With r2SCAN, we obtain for Ta3W2Mo4 in P-3m1 a unit cell dimension a of 4.521 Å, a lattice parameter c of 8.313 Å, a ρ of 14.61 g/cm³ and a mean NN distance of 2.737 Å.
With r2SCAN, we obtain for orthorhombic Zr<sub>3</sub>Bi<sub>2</sub>As in Cmcm a bulk modulus K of 102 GPa.
With PBEsol, we obtain for orthorhombic Ti<sub>2</sub>Ir<sub>7</sub> in Fmmm a lowest zone-center optical phonon frequency (negative if imaginary) of -91.73 cm⁻¹.
Calculations on CsNaMgCdBi2 in Pmm2 with MACE-MPA-0 (machine-learned potential) yield a Hill-averaged shear modulus G<sub>H</sub> of 6.00 GPa, a VRH Young's modulus of 16.02 GPa, a VRH Poisson's ratio of 0.335, a longitudinal sound velocity v<sub>l</sub> (polycrystalline) of 2.139 km/s, a transverse acoustic velocity v<sub>T</sub> in polycrystalline form of 1.066 km/s and a θ<sub>D</sub> from the mean sound velocity of 106.7 K.
Calculations on rhombohedral HfTaCr<sub>2</sub>C<sub>4</sub> in R-3m with r2SCAN yield a D(E) averaged from about 0.2 eV below to about 0.2 eV above E<sub>F</sub> of 0.331 states/eV per atom, a degree of spin polarisation around E<sub>F</sub> of 54.20 % and a maximum local spin moment of 2.406 μ_B.
With rSCAN, we obtain for cubic RhSi<sub>2</sub> in Fm-3m (fixed RhGe<sub>2</sub> cell) a D(E) averaged from about 0.2 eV below to about 0.2 eV above E<sub>F</sub> of 0.351 states/eV per atom and a mean Fermi velocity ⟨v<sub>F</sub>⟩ of 7.944 10⁵ m/s.
With M06-SX, we obtain for trigonal Cd<sub>3</sub>Zn<sub>3</sub>SSe<sub>5</sub> in P3m1 a calculated electronic band gap of 1.74 eV.
Calculations on Sc2Cu2Ga in P4/mbm with LDA yield a calculated electronic band gap of 0.00 eV.
With PBEsol, we obtain for Cd2Gd in Fd-3m a calculated electronic band gap of 0.00 eV.
Calculations on rhombohedral niobium disulfide in R-3m with r2SCAN+rVV10 yield a volume per atom of 20.0 Å³ per atom.
Calculations on SrMg2Ag4 in I4/mmm (+3% uniaxial strain along [110]) with PBEsol (remark: doubtful) yield a D(E) averaged from about 0.2 eV below to about 0.2 eV above E<sub>F</sub> of 0.343 states/eV per atom.
With PBEsol, we obtain for rhombohedral lanthanum gallate in R-3c (under an applied pressure of 4.5 GPa) a calculated direct gap E<sub>g</sub>,dir of 4.147 eV. Measurements on LaGaO3 (Pnma) at ambient pressure find a band gap of 4.4 eV.